Task: estimate the hybrid DFT (HSE06) result for BaGeSi3O9 (P-6c2, hexagonal).
Answer: calculated band gap 5.99 eV

Task: estimate the hybrid DFT (HSE06) result for PbPt7(SO4)8 (P-1, triclinic).
Answer: calculated band gap 3.55 eV

When CdS (P63mc) is measured, the band gap is 2.58 eV (at 1.3 K).
Q: What does hybrid DFT (HSE06) give for rock-salt CdS?
A: The calculated band gap is 1.23 eV.

Q: What does hybrid DFT (HSE06) give for Ba8SrAu4TaO16 (P1, triclinic)?
A: The calculated band gap is 1.59 eV.

Experimentally, NaGdS2 (R-3m) has a band gap of 3.76 eV (doped, band edge in photoluminescence excitation).
Task: estimate the hybrid DFT (HSE06) result for NaGdS2 (R-3m).
Answer: calculated band gap 3.24 eV

Task: estimate the r2SCANh result for Zn16TaNb7N24 (Pm).
Answer: calculated band gap 3.08 eV

Q: What does r2SCAN+rVV10 give for platinum indium selenide (Pt2InSe3) (P-3m1, trigonal)?
A: The calculated band gap is 0.00 eV.

Task: estimate the r2SCANh result for cobalt gallium nitride (CoGa35N36) (P3m1, trigonal).
Answer: calculated band gap 1.95 eV

Task: estimate the hybrid DFT (HSE06) result for Al24WB7N32 (P1, triclinic).
Answer: calculated band gap 1.48 eV

Q: What does hybrid DFT (HSE06) give for ZrNi3P2 (C2/m)?
A: The calculated band gap is 0.00 eV.

Experiment gives La2Ti2O7 (P21) a band gap of 3.8 eV (monoclinic perovskite).
Q: What does hybrid DFT (HSE06) give for monoclinic La2Ti2O7?
A: The calculated band gap is 4.45 eV.

Q: What does r2SCANh give for AgCu8B8C31N32 (Cm, monoclinic)?
A: The calculated band gap is 1.25 eV.